Simulation summary

## orthorhombic TiCoLa2S5 (space group Pnma, orthorhombic)
r2SCAN+rVV10 results
largest atomic moment: 1.78 μB
magnetisation: 0.00 T

## Ag4ZnS3 (space group P-1)
r2SCAN+rVV10 results
density: 6.26 g/cm³
energy above competing phases: 47 meV/atom
cohesive energy: 3.23 eV/atom

## Ag3VO4 (space group P-43n)
r2SCAN results
volume: 14.2 Å³/atom
measured: Ag3VO4 (C2/c): volume = 14.58 Å³/atom (100 K, diffraction)

## orthorhombic Ti2SiO6 (space group P222, orthorhombic)
r2SCAN results
calculated least direct gap: 2.68 eV

## Lu2Ta3ReRu8OsSn5 (space group P1)
r2SCAN results
net magnetic moment: 0.00 μB/atom

## monoclinic MoSc3N4 (space group P2/c, monoclinic)
r2SCAN results
calculated band gap: 0.48 eV

## tetragonal ordered Fe3Sn0.5Ge0.5 (space group P4/mmm, tetragonal)
r2SCAN results
density: 8.34 g/cm³
energy above competing phases: 98 meV/atom
cohesive energy: 4.34 eV/atom
states at Fermi level: 0.53 per eV per atom

## LiMg8Mn2ScV3O15 (space group Cm)
r2SCAN+U results
bulk modulus: 164 GPa